Computed values

We ran PBEsol on a substitutional Ba impurity at the Cs site (Ba_Cs) in Cs2VCl4Br2 (No. 139) (1 in 8) and found that its ΔE_sub is -2.64 eV.

We ran PBEsol on a neutral vacancy on the Fe sublattice (VFe) in HfFe2Ge (No. 225) (32-atom cell, from the pure elements) (remark: doubtful) and found that its formation energy E_f is 0.67 eV.

We ran r2SCAN on In3S4 (I41/amd) and found that its DOS within ~0.4 eV of EF is 0.326 states/eV per atom.

We ran vdW-DF on a substitutional Rh impurity at the Bi site (RhBi) in La2BiO2 (No. 139) (1 in 5) and found that its DOS within ~0.4 eV of EF is 0.197 states/eV per atom.

We ran HISS on In7RuSb8 (No. 115) (far pair) (remark: doubtful) and found that its calculated maximum bandgap in the neighbourhood of the Fermi energy is 0.720 eV and its calculated energy gap between occupied and unoccupied states is 0.720 eV.

We ran PBEsol on the (100) surface of Ag2TlAsS4 (I222) (10.0 Å film) (remark: doubtful: the cells may differ in a second way, such as a distortion that only some of them made, so their differences needn't come from the stated change) and found that its VBM depth below vacuum is 5.12 eV.

When a neutral Ga self-interstitial (Ga_i) in Ca2AgGa6Sn (No. 115) (30-atom cell, from the pure elements) is calculated with PBEsol, the formation energy E_f is 1.96 eV.

When a neutral Se antisite on the S site (SeS) (site 1 of 3) in Pb2Sn2S3Se (No. 99) (32-atom cell) is calculated with HSE06 (remark: doubtful: the cells may differ in a second way, such as a distortion that only some of them made, so their differences needn't come from the stated change), the calculated maximum bandgap in the neighbourhood of the Fermi energy is 0.328 eV.

We ran LDA on Ca2IrSn8 (No. 123) and found that its DOS within ~0.4 eV of EF is 0.411 states/eV per atom.

We ran r2SCAN on a PdNiCu4(110) slab (No. 123) (9.4 Å film) and found that its work function is 4.79 eV.

We ran r2SCAN on a substitutional Ag impurity at the Cu site (AgCu) in Y2CuAl3 (No. 156) (1 in 4) and found that its DOS within ~0.4 eV of EF is 0.443 states/eV per atom.

We ran HSE12s on an alpha-Sr2VO4(100) slab (No. 139) (7.6 Å film) (remark: doubtful) and found that its electron affinity is 2.26 eV.

When BaPdP (No. 187) is calculated with r2SCAN+SOC (remark: doubtful), the DOS within ~0.4 eV of EF is 0.670 states/eV per atom.

When the (110) surface of Rh8Pd (I4/mmm) (11.4 Å film) is calculated with MVS, the calculated band-gap energy is 0.00 eV.

When a substitutional Ca impurity at the La site (CaLa) in La2ZrO5 (No. 63) (1 in 8) is calculated with PBEsol, the M_tot per cell is 0.987 μB and the maximum atom-resolved spin moment is 0.135 μB.

When a neutral C vacancy (next to 6 Ti) in Hf2Ti3Al2C3 (R-3m) (40-atom cell, from the pure elements) is calculated with PBEsol, the formation energy E_f is 3.19 eV.

We ran HSE06 on a substitutional As impurity at the S site (AsS) in RbEuS2 (No. 166) (1 in 14) (remark: doubtful: the run may have ended in a false, metastable or unconverged electronic or spin state) and found that its ΔE_sub is 3.35 eV.

When a 2D sheet of niobium ditelluride (NbTe2) (No. 187) (1 layer) is calculated with HSEsol, the calculated band-gap energy is 0.00 eV. In the lab, bulk NbTe2 (C2/m) shows a band gap of 0 eV (a metal, no gap).

We ran vdW-DF-cx on a Sc3Ru2Ni(110) slab (No. 123) (4.5 Å film) (remark: doubtful: it includes the strain energy of another functional's geometry) and found that its surface energy γ is 2.03 J/m^2.

When a (100)-oriented surface of calcium stannate (CaSnO3) (No. 62) (11.4 Å film) is calculated with HISS+SOC, the calculated band-gap energy is 4.10 eV. In the lab, bulk CaSnO3 (Pnma) shows an optical gap of 4.44 eV (at an unstated temperature).

We ran vdW-DF3-opt2 on tetragonal Pt3Al (No. 127) and found that its DOS within ~0.4 eV of EF is 0.536 states/eV per atom.

We ran GAM on a neutral vacancy on the Si sublattice (VSi) in BaCu2Si (No. 166) (32-atom cell, from the pure elements) (remark: doubtful: it includes the strain energy of another functional's geometry) and found that its formation energy E_f is 2.17 eV.

We ran HSE06 on Pt substituting for Ag (site 2 of 8) in Ag8CuIn5 (P3m1) (4.17% Pt) (remark: doubtful: the cells may differ in a second way, such as a distortion that only some of them made, so their differences needn't come from the stated change) and found that its DOS within ~0.4 eV of EF is 0.262 states/eV per atom.

We ran r2SCAN+rVV10 on PtNi2Ag3O6 (No. 12) (remark: doubtful: it includes the strain energy of another functional's geometry) and found that its ΔEf is -0.76 eV/atom.